DFT results

DFT-HSE06 predicts that GeSbSe2Br [R3m] has a computed band gap Eg of 0.74 eV.
DFT-r2SCAN predicts that cubic ordered BaMg0.25Cd0.75 [Im-3m] has a computed band gap Eg of 0.00 eV.
DFT-HSE06 gives BeP2N4 [I-4] a computed band gap Eg of 4.40 eV.
DFT-r2SCAN gives monoclinic NbP5O15 [C2] a computed band gap Eg of 2.98 eV.
DD-r2SCANH with spin-orbit coupling gives RhAsO4 [I41md] a computed band gap Eg of 1.46 eV.
DFT-r2SCAN predicts that HfCuAl2 [P4/mmm] has a computed band gap Eg of 0.00 eV.
DFT-PBEsol gives orthorhombic Pb2CdAuO6 [Cmmm] a computed band gap Eg of 0.00 eV.
DFT-HSE06 predicts that rhombohedral ZnFeInO4 [R3m] has a computed band gap Eg of 3.01 eV.
DFT-HSE06 predicts that wurtz-stannite Cu2CdSiS4 has a computed band gap Eg of 2.33 eV. In experiments on it, the band gap is 2.45 eV (wurtz-stannite, 300 K, indirect).
r2SCAN+rVV10 gives Al23AsO36 [P1] a computed band gap Eg of 3.94 eV.
DFT-HSE06 gives cubic rubidium hexachlorostannate (Rb2SnCl6) [Fm-3m] a computed band gap Eg of 3.79 eV. Experiment gives it an optical gap of 4.42 eV (powder, diffuse reflectance).
DFT-r2SCAN predicts that MgPdF6 [R-3] has a computed band gap Eg of 2.45 eV.
DFT-HSE06 gives NaLiAs2Se4 [Pc] a computed band gap Eg of 1.50 eV.
DFT-r2SCAN predicts that LiIn2Sb [P4/mmm] has a computed band gap Eg of 0.00 eV.
DFT-HSE06 gives rhombohedral GaBr3Cl6 [R32] a computed band gap Eg of 2.80 eV.
DFT-HSE06 gives Hf(CN2)2 [C2/m] a computed band gap Eg of 3.41 eV.
DFT-r2SCAN gives hexagonal Ca2ZnAl2Si [P-6m2] a computed band gap Eg of 0.00 eV.
DFT-r2SCAN gives rhombohedral LiBa2Au [R3m] a computed band gap Eg of 0.00 eV.
DFT-HSE06 predicts that Pr4Sc5Rh7O24 [P1] (remark: 4f levels left out) has a computed band gap Eg of 2.67 eV.
r2SCAN+rVV10 predicts that orthorhombic Ca2SiSe4 [Pnma] has a computed band gap Eg of 2.85 eV.
DFT-r2SCAN predicts that trigonal Pb2(BF4)F3 [P31m] has a computed band gap Eg of 4.16 eV.
DFT-PBEsol predicts that trigonal Li6PtSi2 [P3m1] has a computed band gap Eg of 0.00 eV.
DFT-HSE06 predicts that Sn2OF2 [C2/m] has a computed band gap Eg of 3.31 eV.
DFT-HSE06 predicts that cubic FrAlSiO4 [F-43m] has a computed band gap Eg of 6.32 eV.
DFT-HSE06 predicts that 2H-molybdenum sulfide selenide has a computed band gap Eg of 1.52 eV. Measurements on MoSeS (Janus 1H monolayer, P3m1) find an optical gap of 1.75 eV (monolayer, 77 K, photoluminescence).
DFT-HSE06 gives Sr2ZnTeO6 [C2/m] a computed band gap Eg of 3.60 eV. In the lab, it shows a band gap of 4.14 eV (powder, 298 K, diffuse reflectance).
DFT-HSE06 gives tetragonal cesium hydrogen sulfide (CsHS) [I4/m] a computed band gap Eg of 4.56 eV.
GW (G0W0 from r2SCAN) predicts that CsTaO2(OH)2 [P31m] has a computed band gap Eg of 5.91 eV.
DFT-r2SCAN gives orthorhombic NaSbTeO6 [Pnn2] a computed band gap Eg of 2.34 eV.
DFT-HSE06 predicts that monoclinic MgBe2Cl6 [C2/c] has a computed band gap Eg of 6.95 eV.
DFT-HSE06 predicts that tetragonal Ba2Mn2SbPF2 [P4mm] has a computed band gap Eg of 1.32 eV.
DFT-HSE06 predicts that orthorhombic Sr3P4 [Fdd2] has a computed band gap Eg of 1.49 eV.